First-principles data

* Zr4Ir4FeCoNi2Al4 [I-42m]: BEEF-vdW N(E) within ~0.4 eV of E_F 0.496 states/eV per atom, spin polarization ratio near the Fermi energy 24.04 %, largest single-site spin moment (m_max) 1.085 Bohr magnetons
* C40 TaSi2 [P6422], +1% uniaxial strain along [11-20]: MACE-MPA-0 (machine-learned potential) V/N 15 Å³/atom; vs measured: unstrained TaSi2 (P6422): volume = 14.47 Å³/atom (diffraction)